Pb$_{2}$HgS$_{2}$Cl$_{2}$ [C2/m, no. 12]
functional: r2SCAN
mean electron effective mass: 0.56 electron masses

Ca$_{2}$ZrPbO$_{6}$ (calcium zirconium lead oxide) [P2$_{1}$/c, no. 14]
functional: r2SCAN
mean electron effective mass: 0.54 electron masses

In$_{2}$Ga$_{3}$P$_{5}$ (indium gallium phosphide) [Cm, no. 8]
functional: r2SCAN
mean electron effective mass: 0.11 electron masses

Li$_{2}$GeTe$_{3}$ [Cm, no. 8], ordered Cm structure
functional: PBEsol
mean electron effective mass: 0.18 electron masses

C$_{28}$H$_{14}$O$_{6}$ [P2$_{1}$/c, no. 14], P = 4 GPa
functional: HSE06+D3(BJ)
mean electron effective mass: 1.73 electron masses

wurtzite GaAs [P63mc], +5.4% shear strain between [0001] and [1-100]
functional: r2SCAN
mean electron effective mass: 0.05 electron masses
experimental value: unstrained GaAs (phase not stated): electron mass 0.067 m_e (zone centre)

Mg$_{3}$STe$_{2}$ [Imm2, no. 44]
functional: EV93
mean electron effective mass: 0.26 electron masses

C$_{7}$H$_{5}$As [Pc, no. 7]
functional: r2SCAN+rVV10
mean electron effective mass: 1.85 electron masses

ullmannite-type IrBiS, -2.4% strain applied along the [001] axis
functional: PBEsol
mean electron effective mass: 0.38 electron masses

CdSbI [P2$_{1}$/m, no. 11]
functional: rMGGAC
mean electron effective mass: 0.24 electron masses

Si [C2/m], +1.2% biaxial strain in the (010) plane
functional: rMS-RPBEl
remark: doubtful: the k-points may have missed a band edge, or a crossing of bands
mean electron effective mass: 0.32 electron masses
experimental value: unstrained Si (Fd-3m): electron mass 0.26 mₑ (a conductivity mass)

thiophosphoryl fluoride [Pmn2$_{1}$, no. 31], P = 6 GPa
functional: rev-vdW-DF2
mean electron effective mass: 0.64 electron masses

barium zincate [P3$_{1}$21, no. 152], under biaxial strain of -0.8% in the (10-10) plane
functional: optB88-vdW
mean electron effective mass: 0.37 electron masses

C$_{9}$H$_{5}$N [P-1, no. 2], P = 4 GPa
functional: r2SCAN+rVV10
remark: doubtful
mean electron effective mass: 2.23 electron masses

Rb2AgTlF6 [C2/m], +1% uniaxial strain along [100]
functional: PBEsol
mean electron effective mass: 0.51 electron masses

YMgAsO [P4/nmm, no. 129]
functional: HSE06
remark: doubtful
mean electron effective mass: 0.99 electron masses